[WC] In2Pd2AuNi in #156: mean atomic volume = 16.2 Å^3/atom
[PW91] AlGa2N3 in #156, at p = 12 GPa: calculated minimum vertical band gap = 2.875 eV [observed: AlGa2N3 (alloy, P63mc): band gap 4.09 eV (film, photoluminescence peak)]
[PBE] BiGa2Cl in #187: electronic density of states near the Fermi level (within about 0.2 eV) = 0.288 states/eV per atom
[PBE] SnZrHf2O8 in #65, at p = 6 GPa: mean atomic volume = 12.4 Å^3/atom